DFT results

We ran r²SCAN+D3(BJ) on Se substituting for S (site 3 of 3) in Ag2SiS3 [P21/c] (1 in 12) and found that its calculated widest gap near the Fermi level is 1.780 eV and its calculated gap between filled and empty levels is 1.780 eV. When a neutral vacancy on the chlorine sublattice (site 1 of 2) in Mn₂Cl₂BrI [Cm, monoclinic] (24-atom supercell) is calculated with vdW-DF-cx (remark: doubtful: the cell, or its vacuum, may be too small for this result), the calculated widest gap near the Fermi level is 1.011 eV and the calculated gap between filled and empty levels is 0.023 eV. When Ag substituting for Cu (site 2 of 2) in Cu2SnCl6 [R3] (1 in 8) is calculated with HSE06+D3(BJ) (remark: doubtful), the calculated widest gap near the Fermi level is 2.260 eV. When a neutral O vacancy (site 2 of 3) in HfTiSi2O8 [C222] (48-atom cell) is calculated with MS0, the calculated widest gap near the Fermi level is 1.735 eV and the calculated gap between filled and empty levels is 1.735 eV. When S substituting for Se in YSeF [Pnma] (1 in 8) is calculated with r²SCAN, the calculated widest gap near the Fermi level is 2.856 eV and the calculated gap between filled and empty levels is 2.856 eV. When a tellurium-for-phosphorus substitution (site 1 of 3) in α-Zn₃P₂ [P4₂/nmc, tetragonal] (1/16 substitution) is calculated with HSE06, the calculated widest gap near the Fermi level is 1.113 eV and the calculated gap between filled and empty levels is 0.000 eV. Experimentally, undoped Zn3P2 (P42/nmc) has a band gap of 1.5 eV. We ran PBEsol+D3(BJ) on an indium-for-aluminum substitution in ordered Ga₀.₇₅Al₀.₂₅P [C222₁, orthorhombic] (1/8 substitution) and found that its calculated widest gap near the Fermi level is 1.497 eV and its calculated gap between filled and empty levels is 1.497 eV. We ran DD-r²SCANH on a tellurium-for-sulfur substitution in SnS [P2₁/m, monoclinic] (1/16 substitution) and found that its calculated widest gap near the Fermi level is 0.698 eV and its calculated gap between filled and empty levels is 0.698 eV. Experiment gives undoped SnS (orthorhombic distorted rocksalt) a band gap of 1.1 eV. We ran HSE06 on a neutral vacancy on the aluminum sublattice (next to 4 As) in Al₅As₃Se₃ [Pm, monoclinic] (33-atom supercell) (remark: doubtful: the moment doesn't fit the electron count, so bands are partly filled on this k-mesh) and found that its calculated widest gap near the Fermi level is 1.349 eV, its calculated gap between filled and empty levels is 0.000 eV, its net spin moment of the cell is 2 μB and its largest spin moment on one atom is 0.294 μB. When Rb₃KCu₂P₂ [Pm, monoclinic] is calculated with HSE06, the calculated widest gap near the Fermi level is 1.887 eV and the calculated gap between filled and empty levels is 1.887 eV. When HgZn₄S₄Se [Cm, monoclinic] is calculated with r²SCAN+D4, the calculated widest gap near the Fermi level is 1.298 eV and the calculated gap between filled and empty levels is 1.298 eV. When Si substituting for Sb (site 1 of 2) in Sb2S3 [P21/c] (1 in 16) is calculated with HSE06+D3(BJ), the calculated widest gap near the Fermi level is 1.597 eV, the calculated gap between filled and empty levels is 1.597 eV, the net spin moment of the cell is 1 μB and the largest spin moment on one atom is 0.247 μB. When undoped Sb2S3 (orthorhombic stibnite, Pnma) is measured, the band gap is 1.7 eV (single crystal, optical absorption). We ran r²SCAN on a platinum-for-vanadium substitution in B-V₂O₅ (dopant: Pt, 25%) and found that its calculated widest gap near the Fermi level is 0.809 eV and its calculated gap between filled and empty levels is 0.076 eV. As measured, undoped V2O5 (orthorhombic Pmmn) has an optical gap of 2.11 eV (powder, 300 K, UV-vis diffuse reflectance). When B substituting for Al (site 2 of 5) in Ga3Al5P5Sb3 [Pmm2] (1 in 10) is calculated with HSE06, the calculated widest gap near the Fermi level is 1.076 eV and the calculated gap between filled and empty levels is 1.076 eV. When a calcium-for-indium substitution in InGaZnO₄ [R3m, rhombohedral] (1/4 substitution) is calculated with r²SCAN, the calculated widest gap near the Fermi level is 2.080 eV and the calculated gap between filled and empty levels is 0.000 eV. In the lab, undoped InGaZnO4 (phase not stated) shows a band gap of 3.4 eV. When Cu₂Al₂Se₃Te [C2, monoclinic] is calculated with M08-SO, the calculated widest gap near the Fermi level is 4.178 eV and the calculated gap between filled and empty levels is 4.178 eV.